First-principles data

| Formula | Space group | Case | observed | Method | Remark | Volume [Å³ per atom] |
|---|---|---|---|---|---|---|
| antiperovskite Co3SnC | Pm-3m | - | - | PBE | - | 11 |
| ordered In0.75Ga0.25As | Pmm2, #25 | - | - | PBE | doubtful: the cell isn't fully relaxed | 28 |
| ordered AlP0.25As0.75 | Pmm2, #25 | - | - | PET-OMat-S (machine-learned potential) | - | 23 |
| PbSnO2 | Pma2, #28 | +2% biaxial strain in the (001) plane | - | rev-vdW-DF2 | - | 19 |
| RuNiAl2 | Cmmm | - | - | PBEsol | - | 13 |
| LiMnPO4 | R-3, #148 | - | LiMnPO4 (Pnma): volume = 10.81 Å³/atom (diffraction) | PW91 | not the ground state | 12 |
| ordered InP0.5Sb0.5 | R3m, #160 | at 2 GPa | - | PBE | - | 30 |
| purple plague (AuAl2) | - | -1.6% uniaxial strain along [001] | unstrained AuAl2 (Fm-3m): volume = 18.00 Å³/atom (diffraction) | EAM (force field) | - | 20 |
| RbKSn2O3 | R-3m | +0.5% biaxial strain in the (0001) plane | - | PBE | - | 24 |
| PbZnSSe | Pmm2, #25 | - | - | MACE-MPA-0 (machine-learned potential) | - | 27 |
| WC-type NbN | - | - | volume = 10.44 Å³/atom (diffraction) | PET-OMAD-S (machine-learned potential) | - | 11 |
| zinc-blende AlP | F-43m, #216 | +1% biaxial strain in the (110) plane | - | LDA | - | 20 |
| ordered Cd0.5Hg0.5Se | P3m1, #156 | +2.4% uniaxial strain along [1-100] | - | PBE | - | 31 |
| In7P5As2 | C2, #5 | C2 order with 43% unlike pairs | - | r²SCAN | - | 26 |
| MgTe | P63mc | +2% uniaxial strain along [11-20] | - | PET-OMat-S (machine-learned potential) | - | 35 |
| ZnSnO3 | R3m, #160 | +1.2% biaxial strain in the (0001) plane | - | r²SCAN+rVV10 | - | 12 |